DFT-r2SCAN gives cubic BaTiO₃ in Pm3̄m a calculated E_gap of 2.17 eV. Measurements on it find a band gap of 3.41 eV (thermal gap from high-temperature equilibrium conductivity (above 600 C), conductivity minimum vs PO2). DFT-r2SCAN predicts that an As atom occupying a S lattice site (As_{S}) (site 2 of 2) in Cd₃S₂Se in P3m1 (1-in-8 replacement) has a unit-cell edge length a of 4.209 Å, a lattice parameter c of 10.46 Å, a ⟨d⟩ from the doped site to its 4 NNs of 2.611 Å and a ΔV_atom/V_atom of 0.958 %. DFT-r2SCAN gives the (112̄0) face of MgZn₂Te₃ in P3m1 (4.4 Å slab) a surface energy per unit area of 0.27 J/m^2. optB88-vdW predicts that a sheet of WMoSe4 in Pmma (1 layer) has a calculated minimum direct band gap of 1.441 eV. Experimentally, bulk WMoSe4 (alloy, P63/mmc) has a smallest direct gap of 1.6 eV (80 K, reflectance). HSE06@PBE gives the (010) surface of SnGe4Se2Te3 in Cm (8.2 Å film) a CBM depth below vacuum of 3.83 eV. rev-vdW-DF2 predicts that an As substitutional (As_{Se}) in trigonal Se (1-in-27 replacement) (remark: doubtful: it includes the strain energy of another functional's geometry) has a ΔE_sub of 0.18 eV. DFT-PBE predicts that the (010) face of SiO₂ in Cc (8.8 Å slab) has a mean nearest-neighbour distance of 1.581 Å, a film thickness measured between the outermost atomic centers of 7.664 Å and a shortest nearest-neighbor distance of 1.539 Å. DFT-PBEsol predicts that a N atom occupying an O lattice site (N_{O}) (next to 1 Fe and 2 Nb) in FeNbO₄ in Cmmm (1-in-24 replacement) (remark: doubtful) has a total magnetic moment per cell of 0.336 Bohr magnetons and a maximum local spin moment of 4.077 Bohr magnetons. DFT-PBEsol gives the (112̄0) face of TiCrCN in R3m (7.4 Å slab) (remark: not the ground state) a mean nearest-neighbour distance of 1.895 Å, a film thickness measured between the outermost atomic centers of 5.965 Å and a shortest nearest-neighbor distance of 1.765 Å. SevenNet-l3i5 (machine-learned potential) predicts that neutral Na on the Nb site (Na_{Nb}) in Na₂TaNbO₆ in R3̄ (40-atom cell, chemical potentials of the pure elements) has a formation enthalpy of 12.12 eV. DFT-PBE gives the (010) face of baddeleyite (ZrO₂) (5.2 Å slab) an ionization energy of 3.87 eV. DFT-PBE predicts that Cs₂Pb₂Cl₃Br₃ in Amm2 has a formation energy of -1.50 eV/atom. DFT-r2SCAN predicts that the (112̄0) face of HgSiN₂ in P3m1 (6.3 Å slab) (remark: doubtful: the cells may differ in a second way, such as a distortion that only some of them made, so their differences needn't come from the stated change) has an ionization energy of 5.68 eV. PET-OMat-S (machine-learned potential) gives CoCuSi₂ in Pmc2₁ (remark: doubtful: it relaxed to a cell whose proportions differ from the given one's by over 8%) a formation energy of -0.23 eV/atom. MACE-MPA-0+D3(BJ) (machine-learned potential) gives a neutral Mg vacancy (site 4 of 4) in Mg6CdZnO8 in P2/m (32-atom cell, from the pure elements) a formation enthalpy of 7.17 eV. DFT-PBEsol gives YLaGe₂O₇ in C2 a CBM effective mass of 0.46 m_e.